Calculated properties

monoclinic Au3AgSn3 (Cm) (+0.5% isotropic strain within the (100) plane) was studied in r²SCAN, where its DOS near E_F (about ±0.2 eV) equals 0.348 states/eV per atom, its ΔE vs. the undeformed cell equals 0.298 meV atom⁻¹ and its avg. in-plane stress (+ = tension) equals 0.371 GPa. MgHgO2 (Pmmn) was studied in SevenNet-l3i5 (machine-learned potential), where its frequency of the lowest Γ-point optical mode (negative values denote imaginary frequencies) equals 43.81 1/cm. Within PBEsol, ZrRh6Ga (P4/mmm) is found to have a formation energy per atom of -0.50 eV per atom. orthorhombic Mn3PdNi4 (Pmm2) was studied in r²SCAN (remark: not the ground state; doubtful), where its volume equals 12.7 Å^3/atom. Experimentally, Zr2Ag (I4/mmm) has a volume of 21.08 Å³/atom (diffraction). Zr2Ag (I4/mmm) was studied in r²SCAN, where its volume equals 21.3 Å^3/atom. trigonal ordered Ga0.5Sc0.5N (P-3m1) was studied in r²SCAN, where its electron effective mass equals 0.25 m₀. Within r²SCAN, Ti2Ta2Nb2C3 (C2/m) (-0.75% uniaxial strain along [100]) is found to have a DOS near E_F (about ±0.2 eV) of 0.451 states/eV per atom, a ΔE vs. the undeformed cell of 0.267 meV atom⁻¹ and a longitudinal stress in uniaxial tension (+) or compression (−) of -0.883 GPa. trigonal IrCo5Ni4 (P3m1) was studied in PBEsol, where its DOS near E_F (about ±0.2 eV) equals 1.160 states/eV per atom, its spin polarization ratio near the Fermi energy equals -49.65 % and its maximum spin magnetic moment on a single atom equals 1.703 Bohr magnetons. orthorhombic ordered Mg0.2Hg0.8Se0.2Te0.8 (Imm2) was studied in PBEsol, where its volume equals 32.8 Å^3/atom. Fe2IrB3 (R32) was studied in PET-OMat-S (machine-learned potential), where its compression modulus equals 284 GPa. Within PBEsol, V6TeSe (P3) is found to have a DOS near E_F (about ±0.4 eV) of 0.632 states/eV per atom. Within EAM (force field), orthorhombic Pt2Al (Pnma) (-2.4% isotropic strain within the (010) plane) (remark: doubtful: it relaxed to a cell whose proportions differ from the given one's by over 8%) is found to have a ΔE vs. the undeformed cell of 12.06 meV atom⁻¹ and an avg. in-plane stress (+ = tension) of -5.411 GPa. In the lab, Al2O3 (C2/m) shows a band gap of 7.4 eV (θ). theta-Al2O3 was studied in PBEsol, where its calculated E_gap equals 4.54 eV. Within PET-OMat-S (machine-learned potential), Y4GaAlN6 (C2/m) is found to have a volume of 13.1 Å^3/atom. Within PBEsol, triclinic AlCo2Cu4 (P1) is found to have a volume of 11.3 Å^3/atom. rhombohedral NaLi2Rh3Te6 (R-3) was studied in TPSS (remark: doubtful: it includes the strain energy of another functional's geometry), where its formation energy per atom equals -0.57 eV per atom.